First-principles data

OFR2 run on tetragonal Al4Ni (I4/m), (001) plane strained biaxially by +2.4% finished: theoretical electronic band gap = 0.00 eV
HSE06 run on tetragonal Ag2BeGeS4 (I-42m) finished: theoretical minimum direct band gap = 1.874 eV
MACE-MPA-0 (machine-learned potential) run on orthorhombic GaIn2PAs2 (Imm2) finished: Debye temperature from elastic constants = 256.5 K
r²SCAN run on rhombohedral Ag6SbPS6 (R3) finished: E_form = -0.19 eV atom⁻¹
r²SCAN run on cubic CoFeTiGe (F-43m), in the CrFeCoGe lattice finished: density of states N(E) averaged over approximately E_F ± 0.2 eV = 0.427 states/eV per atom, average Fermi velocity = 2.690 10⁵ m/s, spin polarization ratio near the Fermi energy = 95.37 %, Hill-averaged shear modulus G_H = 99.04 GPa, E_Hill = 264.2 GPa, second-order elastic constant C11 = 337.4 GPa
r²SCAN run on orthorhombic PtZnRh6 (Cmmm) finished: volume per atom = 13.9 Å³/atom
r²SCAN run on cubic Al2Np (Fd-3m) finished: volume per atom = 20.5 Å³/atom
r²SCAN run on orthorhombic AlIn2BAs4 (Amm2) finished: density = 5.119 g cm⁻³, mean nearest-neighbour distance = 2.332 Å, cell length a = 3.989 Å, b = 7.971 Å, lattice parameter c = 11.57 Å, As-site bond distance averaged over the first neighbor shell = 2.354 Å
evGW0@r2SCAN run on rhombohedral lithium azide (R-3m), under +1.12% shear between [0001] and [1-100] (remark: doubtful: the step to a band edge, which was taken from another method's bands, may not hold here) finished: theoretical minimum direct band gap = 7.985 eV
HSE06 run on ZnPtF6 (P-31c) finished: theoretical electronic band gap = 4.34 eV
rMS-RPBEl run on cubic BiBa2PO6 (Fm-3m) finished: volume per atom = 13.9 Å³/atom
PBEsol run on hexagonal indium bismuthide (P-6m2), +1% [0001] uniaxial strain finished: volume per atom = 28.8 Å³/atom; vs measured: unstrained InBi (P4/nmm): volume = 29.88 Å³/atom (diffraction)
r2SCAN+D3(BJ) run on C7H5P (Pc) (remark: doubtful) finished: m_h* (harmonic average over directions) = 2.626 mₑ
PBEsol run on trigonal GaIn5P3Sb3 (P3m1), +2.4% [0001] uniaxial strain finished: theoretical electronic band gap = 0.00 eV
LDA run on rhombohedral W2S3Se (R3m), ordering with R3m symmetry, 20% of pairs unlike (remark: doubtful: it includes the strain energy of another functional's geometry) finished: E_form = -0.94 eV atom⁻¹
PBEsol0 run on RbOsF6 (R-3m) finished: largest on-site spin moment = 2.327 μB
r²SCAN run on trigonal GaInP2 (P3m1), (0001) plane strained biaxially by -0.75% finished: m_h* (harmonic average over directions) = 0.251 mₑ, E(ε) − E(0) = 1.406 meV per atom, mean in-plane stress (negative in compression) = -1.265 GPa
HSE06 run on MgZn5S3Te3 (P3m1) finished: theoretical minimum direct band gap = 1.169 eV
MACE-MPA-0 (machine-learned potential) run on trigonal Cu3FeC6N6 (P-31m) finished: Hill-averaged shear modulus G_H = 11.15 GPa, E_Hill = 31.19 GPa, second-order elastic constant C11 = 51.05 GPa, second-order elastic constant C12 = 33.19 GPa, second-order elastic constant C13 = 72.08 GPa, second-order elastic constant C33 = 187.5 GPa
optPBE-vdW run on monoclinic SnY4SbS2 (P2/m), biaxially strained by -2.4% in the (010) plane, cell otherwise fixed finished: density of states N(E) averaged over approximately E_F ± 0.2 eV = 0.325 states/eV per atom
optB86b-vdW run on tetragonal VBa2O4 (I4/mmm) (remark: doubtful: it includes the strain energy of another functional's geometry) finished: E_form = -2.97 eV atom⁻¹
PBEsol run on RbHgTlCl6 (P312) finished: E_form = -1.00 eV atom⁻¹
r²SCAN run on C14 Cr2Ti (P63/mmc), (0001) plane strained biaxially by -2% finished: theoretical electronic band gap = 0.00 eV
PET-OMAD-S (machine-learned potential) run on rhombohedral AuPd2Ba4 (R-3m) finished: K_0 = 30 GPa